Computed values

* LuPb2NbO6 (P4/mmm): DFT-PBEsol V/N 14.1 A^3/atom
* MgY2O4 (I4/mmm): DFT-r2SCAN crystal density 5.305 g/cm3, average nearest-neighbor distance 2.030 Å, lattice parameter a 3.762 Å, cell length c 11.77 Å, mean Y-site bond distance (CN = 9) 2.543 Å
* Co (Fm-3m): DFT-PBE crystal density 8.943 g/cm3, average nearest-neighbor distance 2.492 Å, lattice parameter a 3.524 Å, mean Co-site bond distance (CN = 12) 2.492 Å [experiment: density 8.8 g/cm³ (fcc, 298 K), a = 3.544 Å (fcc, high-temperature phase)]
* cubic CdTe, uniaxially strained by +2.4% along [110], zero transverse strain: DFT-r2SCAN average nearest-neighbor distance 2.857 Å, minimum first-shell coordination distance d_min of Cd 2.857 Å, longest center-to-vertex distance in the Cd coordination polyhedron 2.869 Å
* Zn6SeTe5 (P-3m1): DFT-PBEsol V/N 21.9 A^3/atom
* Te3MoO12 (R-3), -0.5% biaxial strain in the (0001) plane: optB88-vdW electron effective mass 0.57 m0
* YScInN3 (I4mm), +1% equibiaxial strain in (100): DFT-r2SCAN (remark: without LO-TO splitting) highest optical phonon frequency at Γ 580 1/cm
* 1T-SnS2, 4.5 GPa: PBE+D3(BJ) lowest optical phonon frequency at Γ (imaginary shown as negative) 213.9 1/cm, ⟨ε∞⟩ 9.873 [experiment: SnS2 (P-3m1) at ambient pressure: electronic permittivity 7.6 (in the basal plane, infrared reflectivity)]
* AlF3 (Pm-3m), -1% equibiaxial strain in (001): DFT-r2SCAN ΔE vs. the undeformed cell 3.236 meV/atom, average of the two in-plane principal stresses (tension taken as positive) -3.868 GPa
* PbSb2Te4 (R-3m), +4.5% equibiaxial strain in (0001): r2SCAN+rVV10 lattice parameter a 4.564 Å, cell length c 40.16 Å, crystal density 6.608 g/cm3, average nearest-neighbor distance 3.139 Å, minimum first-shell coordination distance d_min of Sb 3.062 Å, longest center-to-vertex distance in the Sb coordination polyhedron 3.235 Å [experiment: unstrained PbSb2Te4 (R-3m): a = 4.35, c = 41.712 Å (X-ray diffraction)]
* AlTaO4 (I-4m2): DFT-r2SCAN (remark: doubtful) electron effective mass 0.59 m0
* MoRu (P-6m2): SevenNet-l3i5 (machine-learned potential) V/N 14.9 A^3/atom
* ordered Cd0.25Zn0.75Te (P-43m): SevenNet-l3i5 (machine-learned potential) B0 42 GPa
* V4NiSn (P4/mcc): DFT-PBE formation energy from the elements 0.20 eV per atom
* SrPbTi2O6 (Pmm2), -2.25% equibiaxial strain in (010): DFT-PBEsol (remark: doubtful) hole effective mass (harmonic mean over directions) 0.787 m0
* WSTe (P-6m2), ε_[11-20] = +2.4%, uniaxial: MACE-MPA-0+D3(BJ) (machine-learned potential) V/N 21.4 A^3/atom
* rutile TiO2, +1.2% equibiaxial strain in (100): GLLB-SC calculated direct band gap 3.822 eV [experiment: unstrained TiO2 (rutile, P42/mnm): smallest direct gap 3.2 eV]
* CsNaCl2 (R-3m), +1.5% biaxial strain in the (0001) plane: DFT-PBE total (electronic + ionic) dielectric constant 8.2
* ordered Ba0.5Sr0.5TiO3 (Pmm2): DFT-r2SCAN calculated Eg 2.39 eV [experiment: Ba0.5Sr0.5TiO3 (alloy, Pm-3m): optical gap 3.05 eV (film, spin-coated at 5500 rpm on Si, annealed at 850 C, Tauc plot from reflectance)]
* ordered In0.75Al0.25N (Pm), ε_[100] = +1%, uniaxial: DFT-PBEsol V/N 14.2 A^3/atom
* Pd5Cu2 (C2/m), +1.8% shear strain between [100] and [010]: PET-OMat-S (machine-learned potential) ΔE vs. the undeformed cell 1.120 meV/atom, τ 1.366 GPa
* ordered Ba0.5Sr0.5NbO3 (Fm-3m): DFT-PBEsol Poisson's ratio νH in the Hill approximation 0.291, vL (polycrystal) 7.009 km/s, shear sound speed (polycrystalline) 3.807 km/s, Debye temperature from elastic wave velocities 533.9 K
* Mg2LiSc3In2 (P-4m2): DFT-PBE V/N 21.9 A^3/atom
* MoCrS4 (P-6m2): DFT-PBE (remark: doubtful: the gap is so narrow that the bands may be inverted) electron effective mass 1.24 m0
* MgPbO3 (R-3), at 5 GPa: PET-OMAD-S+D3(BJ) (machine-learned potential) ΔH relative to R3c 21.45 meV/atom
* Ga4PAs3 (R3m), +1% biaxial strain in the (0001) plane: GFN1-xTB (tight binding) ΔE vs. the undeformed cell 1.819 meV/atom, average of the two in-plane principal stresses (tension taken as positive) 1.214 GPa
* ZrSnGe3SiN8 (Pm): rSCAN calculated direct band gap 1.796 eV
* ZrPtP2Br2 (Pm): rev-vdW-DF2 V/N 22.4 A^3/atom
* theta-Ni2Si: DFT-r2SCAN mean density of states in a window of roughly ±0.2 eV centred on EF 0.527 states/eV per atom
* Ba2TiPbO6 (Amm2), +3.6% biaxial strain in the (100) plane, other dimensions held: DFT-PBEsol (remark: doubtful) electron effective mass 0.91 m0
* RuNi3Si4 (Pm): GFN1-xTB (tight binding) V/N 14.1 A^3/atom
* ThNi2Ge2 (I4/mmm), +1.5% equibiaxial strain in (001): SevenNet-l3i5 (machine-learned potential) (remark: without LO-TO splitting) highest optical phonon frequency at Γ 228 1/cm